Simulation summary

Task: estimate the r²SCAN result for monoclinic ZnRu$_2$La$_2$ (space group C2/c, no. 15).
Answer: Fermi-level DOS projected onto La 5d orbitals (per eV per La atom) 0.30, Fermi-level DOS projected onto La 4f orbitals (per eV per La atom) 0.031, Fermi-level DOS projected onto Ru 4d orbitals (per eV per Ru atom) 0.37 and Fermi-level DOS projected onto Zn 3d orbitals (per eV per Zn atom) 0.009

Q: What does r²SCAN give for trigonal AuPd$_2$Sr$_6$ (space group P$\bar{3}$1m, no. 162)?
A: The CIE 1976 lightness is 84, the a* coordinate in CIELAB color space is -7, the CIELAB b* is 16 and the CIELAB chroma is 18.

Q: What does r²SCAN give for monoclinic Zr$_5$O$_2$N (space group C2/c, no. 15)?
A: The mean atoms-in-molecules (AIM) charge on Zr is 0.98 e, the mean atoms-in-molecules (AIM) charge on O is -1.48 e and the mean atoms-in-molecules (AIM) charge on N is -1.93 e.

Q: What does r2SCAN shifted to the HSE06 gap give for monoclinic IrAsP (space group P2$_1$/c, no. 14)?
A: The computed E$_{onset}$ − E$_g$ is 0.90 eV, the direct absorption onset at α = 10 μm⁻¹ is 1.98 eV, the absorption coefficient at 589 nm from direct transitions is 15 per μm and the ideal solar conversion efficiency of a 0.5 micron thick PV cell without phonon-assisted absorption is 10.7 %.

Task: estimate the r²SCAN result for AlSiO$_4$H phase Egg.
Answer: VB1–VB2 splitting 0.06 eV

Task: estimate the r²SCAN result for tetragonal AgPt$_3$Sr$_2$Sb$_4$ (space group P$\bar{4}$m2, no. 115).
Answer: imaginary part of the dielectric constant due to interband transitions at 3 eV 10 and imaginary part of the dielectric constant due to interband transitions at 5 eV 7.3

Task: estimate the r²SCAN result for rhombohedral Cu$_9$MgSb$_2$ (space group R$\bar{3}$m, no. 166).
Answer: nearest-neighbour spacing d(Cu–Cu) 2.45 Å, NN Cu–Sb separation 2.73 Å and NN Mg–Cu separation 2.86 Å

Q: What does r²SCAN give for cubic PtCa$_8$N$_4$ (space group F$\bar{4}$3m, no. 216)?
A: The compression modulus is 53 GPa.

Q: What does GW (G0W0@r2SCAN) give for cubic PbTiO3 (space group Pm-3m)?
A: The computed E$_{gap}$ is 2.96 eV.

Task: estimate the r2SCAN+rVV10 result for monoclinic NbKOI$_4$ (space group C2, no. 5).
Answer: hole effective mass along [010] 0.41 mₑ, valence-band hole effective mass at an angle of 17° to the reciprocal axis c* 3.7 mₑ and hole effective mass m$_h$* at 17° from [100] 6.2 mₑ

Q: What does r2SCAN shifted to the HSE06 gap+SOC give for tetragonal BiCa$_2$H (space group P4/nmm, no. 129)?
A: The ordinary index n$_o$ at 589 nm (E ⊥ c) is 3.91 and the c-axis refractive index at 589 nm is 3.87.

Q: What does r²SCAN give for monoclinic ordered Y$_3$CSe$_{1.5}$S$_{0.5}$ (space group C2/m, no. 12)?
A: The CIE 1976 lightness is 58, the a* coordinate in CIELAB color space is -2, the CIELAB b* is 1 and the CIELAB chroma is 2.

Task: estimate the r2SCAN shifted to the HSE06 gap result for Sr10Cu5W4MoO30 (space group I4/m).
Answer: ordinary index n$_o$ at 589 nm (E ⊥ c) 2.28 and c-axis refractive index at 589 nm 2.06

Q: What does r²SCAN give for rhombohedral ZrY$_3$S$_6$ (space group R$\bar{3}$, no. 148)?
A: The maximum ρλ over the transport axes is 946 ×10⁻¹⁶ Ω m² and the spin polarisation of the current is 99 %.

Task: estimate the r²SCAN result for tetragonal Cu$_4$Ca$_2$GeP$_3$ (space group P$\bar{4}$m2, no. 115).
Answer: NN Cu–P separation 2.28 Å, NN Cu–Ge separation 2.44 Å and NN Ca–P separation 3.01 Å

Q: What does r2SCAN+U+rVV10 give for monoclinic VTi$_2$Cl$_6$ (space group C2/m, no. 12)?
A: The largest local spin moment inside an integration sphere is 2.48 μ_B.

Task: estimate the r²SCAN result for orthorhombic FeTh$_2$B$_{10}$ (space group Pbam, no. 55).
Answer: atomic volume 10.2 Å^3/atom
Experimentally, it has a volume of 10.19 Å³/atom (diffraction).

Q: What does r²SCAN give for monoclinic TlP$_3$O$_9$ (space group Cc, no. 9)?
A: The atomic volume is 13.6 Å^3/atom.

Task: estimate the r²SCAN result for rhombohedral Al$_3$ZnIr$_4$ (space group R$\bar{3}$m, no. 166).
Answer: maximum ρλ over the transport axes 20.0 ×10⁻¹⁶ Ω m²

Q: What does r²SCAN give for tetragonal CuPdLa$_6$ (space group I4/mmm, no. 139)?
A: The mean atoms-in-molecules (AIM) charge on La is 0.49 e, the mean atoms-in-molecules (AIM) charge on Pd is -1.67 e and the mean atoms-in-molecules (AIM) charge on Cu is -1.25 e.

Q: What does r²SCAN give for monoclinic AgZr$_4$Si$_4$ (space group C2/m, no. 12)?
A: The unscreened Drude plasma energy is 3.00 eV, the lowest principal unscreened plasma frequency is 2.88 eV, the lowest plasmon energy is 17.46 eV, the fraction of incident sunlight absorbed by an opaque specimen is 48 %, the visible light transmittance of a 10 nm film is 25 % and the hyperbolic bandwidth is 0.00 eV.

Q: What does r²SCAN give for rhombohedral BiAg$_3$S$_3$ (space group R3c, no. 161)?
A: The hole effective mass in the ab plane is 0.43 mₑ and the effective hole mass along the crystallographic c axis is 0.85 mₑ.

Task: estimate the r2SCAN+U result for triclinic V$_2$ZrMnO$_6$ (space group P1, no. 1).
Answer: atomic volume 11.1 Å^3/atom

Q: What does r2SCAN shifted to the HSE06 gap give for monoclinic TaScMg$_2$N$_4$ (space group P2/m, no. 10)?
A: The refractive index (589 nm, nearly ⊥ bc plane) is 2.75, the index of refraction at 589 nm for light polarized 9° from the c-axis is 3.06 and the real part of the refractive index for E ∥ b at 589 nm is 3.11.

Task: estimate the r²SCAN result for tetragonal NbO$_2$ (space group I4$_1$/amd, no. 141).
Answer: mean atoms-in-molecules (AIM) charge on Nb 2.47 e and mean atoms-in-molecules (AIM) charge on O -1.23 e

Q: What does r2SCAN+rVV10 give for LaCoIn2Te (space group P4/mmm)?
A: The Re ε$_r$ at 633 nm wavelength is 14 and the ε″(633 nm) is 13.

Task: estimate the r²SCAN result for Sc2HfZn5 (space group I4/mmm).
Answer: imaginary part of the dielectric constant due to interband transitions at 3 eV 15 and imaginary part of the dielectric constant due to interband transitions at 5 eV 8.6

Q: What does r2SCAN+rVV10 give for CsPbBr3 (space group P4/mbm)?
A: The band-gap shift per unit pressure is -132 meV/GPa, the computed band-gap deformation potential dE_g/d ln V is 2.87 eV, the computed direct-gap volume deformation potential a$_V$ is 2.87 eV and the bulk modulus is 21.8 GPa.
Experimentally, CsPbBr3 (orthorhombic perovskite, Pnma) has a bulk modulus of 17.5 GPa (300 K, high-pressure synchrotron powder XRD).

Q: What does r²SCAN give for tetragonal ordered Hf$_{0.5}$Ti$_{0.5}$NiCuGa (space group P$\bar{4}$m2, no. 115)?
A: The density of states at the Fermi level is 0.39 per eV per atom.

Task: estimate the HSE result for KAg2VCl6 (space group R3).
Answer: computed minimum direct energy gap 2.37 eV

Task: estimate the r2SCAN+rVV10 result for trigonal SbSe (space group P$\bar{3}$m1, no. 164).
Answer: small-sphere absorption in water over the 400–700 nm range 7.4 μm²/μm³ and small-sphere absorption in water over the 700–1350 nm range 2.0 μm²/μm³

Task: estimate the r²SCAN result for Zr2InGa2 (space group P4/mbm).
Answer: reflection dip wavelength λ$_{dip}$ 510 nm and dip reflectance 48 %